Within PBEsol, a (001) film of Fe3Ni2 (about 13 Å thick ({100} on the underlying tetragonal axes), with Pt for the outermost Ni) is found to have a calculated energy gap of 0.00 eV.
SnBiSbTe4 [R3m, #160] was studied in HSEsol (remark: doubtful: the step to a band edge, which was taken from another method's bands, may not hold here), where its calculated energy gap equals 0.44 eV.
a (001)-oriented hafnium oxysulfide surface [P213, #198] (11.3 Å thick layer) was studied in LDA, where its calculated energy gap equals 1.94 eV.
a (010)-oriented TiNbO4 surface [Pnc2, #30] (4.7 Å thick layer) was studied in PBE, where its calculated energy gap equals 0.00 eV.
Within LDA, a (010)-oriented brookite titania surface [Pbca, #61] (4.6 Å thick layer) is found to have a calculated energy gap of 3.16 eV. Experimentally, bulk TiO2 (brookite, Pbca) has a band gap of 3.0 eV.
Within HSE06@PBE, Pb6S5Se [P-3m1, #164] is found to have a calculated energy gap of 0.83 eV.
Within MS2, a (11-20)-oriented Si2GeSn surface [R3m, #160] (10.3 Å film with H-terminated surfaces) is found to have a calculated energy gap of 1.40 eV.
Within WC, the (010) surface of TiPtSi2 [P21/m] (7.4 Å film) is found to have a calculated energy gap of 0.00 eV.
Within optB88-vdW, a free-standing 2D crystal of α-stannous oxide (3 layers thick) is found to have a calculated energy gap of 1.00 eV. When SnO (P4/nmm) is measured, the optical gap is 4.2 eV (nanostructure, 1 layer, electron energy-loss onset).
rutile stannic oxide was studied in HSE06, where its calculated energy gap equals 2.40 eV. Measurements on SnO2 (P42/mnm) find a band gap of 3.5 eV (approximate).
Within HSEsol, a (100)-oriented Sr2TiSnO6 surface [I4/m, #87] (8.4 Å thick layer) is found to have a calculated energy gap of 3.90 eV.
Within AM05, the (010) surface of Ba2BiTaO6 [C2/m] (9.0 Å film) is found to have a calculated energy gap of 0.97 eV. When Ba2BiTaO6 (R-3) is measured, the band gap is 3.2 eV (film, 40 nm, optical absorption).
Ge4S2SeTe [Pm, #6] was studied in PBE, where its calculated energy gap equals 0.26 eV.
The (100) surface of CsNa2BO3 [Pmmn] (8.8 Å film) was studied in PBE, where its calculated energy gap equals 1.67 eV.
Within GLLB-SC, Cd2SeTe [R3m] is found to have a calculated energy gap of 0.71 eV.
Within HSE06@PBE, Bi3SbTe6 [Pm, #6] is found to have a calculated energy gap of 0.49 eV.
The (110) surface of Na2HgO2 [I4/mmm] (9.8 Å film) was studied in HSE06@PBE, where its calculated energy gap equals 3.34 eV.
Within HSE06, rock-salt lead(II) selenide [Fm-3m, #225] is found to have a calculated energy gap of 0.62 eV. Experimentally, it has a band gap of 0.27 eV (approximate).
Fe3Ni5 [Amm2, #38] was studied in PBEsol, where its calculated energy gap equals 0.00 eV.
Within HSE06@PBE, a (11-20)-oriented Li2TaNbO6 surface [R-3, #148] (5.2 Å thick layer) (remark: doubtful: the cells may differ in a second way, such as a distortion that only some of them made, so their differences needn't come from the stated change) is found to have a calculated energy gap of 5.57 eV.
Within LDA, CoFe [Cmme, #67] is found to have a calculated energy gap of 0.00 eV. Experiment gives CoFe (phase not stated) a band gap of 0 eV (metallic, no gap).
a (001)-oriented monoclinic hafnia surface (7.9 Å thick layer) was studied in PBEsol (remark: doubtful: a label or description may not fit the structure that was computed), where its calculated energy gap equals 4.28 eV. Experiment gives bulk HfO2 (monoclinic, P21/c) a band gap of 5.7 eV.
Within HSE06@PBE, a free-standing 2D crystal of BiSbS3 [P21/m, #11] (2 layers thick) is found to have a calculated energy gap of 1.15 eV.
zinc germanium arsenide [R3m, #160] was studied in r2SCAN, where its calculated energy gap equals 0.00 eV. As measured, ZnGeAs2 (I-42d) has a band gap of 1.15 eV.